Crystal; Symmetry; Case; Theory; Remark; Result; measured
PtIr₂; P3̄m1, trigonal; -; GGA-PBEsol; -; "electronic density of states near the Fermi level (within about 0.2 eV) 1.157 states/eV per atom; average electron speed at the Fermi level 4.916 10⁵ m/s; Hill shear modulus 171.3 GPa; VRH-averaged elastic modulus E 442.0 GPa; C11 603.8 GPa; C12 245.9 GPa"; -
ordered Ga₀.₈Al₀.₂As₀.₂Sb₀.₈; R3m, rhombohedral; -; SOGGA; doubtful: it includes the strain energy of another functional's geometry; formation energy -0.09 eV per atom; -
Ba₃Hf₂TiP₆; C2/m, monoclinic; -; DFT-LDA; -; calculated band gap 0.00 eV; -
B1 scandium monophosphide; -; -; RPA@r2SCAN; -; formation energy -1.62 eV per atom; formation enthalpy -343 kJ/mol, or -1.78 eV/atom (298 K, Knudsen effusion at 1767-2209 K)
Ba2SbAsO6; Fm-3m; -; GGA-PBEsol; doubtful: the cell and its end members may not have kept one structure; energy of mixing ΔE_mix (reference states: BaSbO₃ and BaAsO₃, both in space group R3̄) 4.641 meV atom⁻¹; -
CsSnGaF₆; P1, triclinic; -3.6% uniaxial strain along [001], other dimensions held; PET-MAD-S 1.6+D3(BJ) (machine-learned potential); "doubtful: this method may have relaxed the cell to another structure than the given one; without LO-TO splitting"; highest phonon wavenumber at q = 0 (without LO–TO splitting) 571 cm⁻¹; -
RbAg3Te2; P-3m1; -; DFT-LDA; doubtful: it relaxed to a cell whose proportions differ from the given one's by over 8%; formation energy -0.18 eV per atom; -
InB₅P₃Sb₃; P3m1, trigonal; -; MACE-MPA-0 (machine-learned potential); -; average volume per atom 17.6 Å³/atom; -
Ta₂HfC₂Si; I4mm, tetragonal; -; GGA-PBEsol; -; formation energy -0.37 eV per atom; -
CaTl₂SnSe₄; I4̄2m, tetragonal; -; GGA-PBEsol; -; lowest zone-center optical phonon frequency (negative if imaginary) 24.21 cm⁻¹; -
LiYS₂; P3̄m1, trigonal; -; r²SCAN; -; harmonic mean of the directional hole effective masses 0.581 m₀; -
HfV3C4; Pm-3m; -; PET-OMAD-S (machine-learned potential); -; bulk elastic modulus 281 GPa; -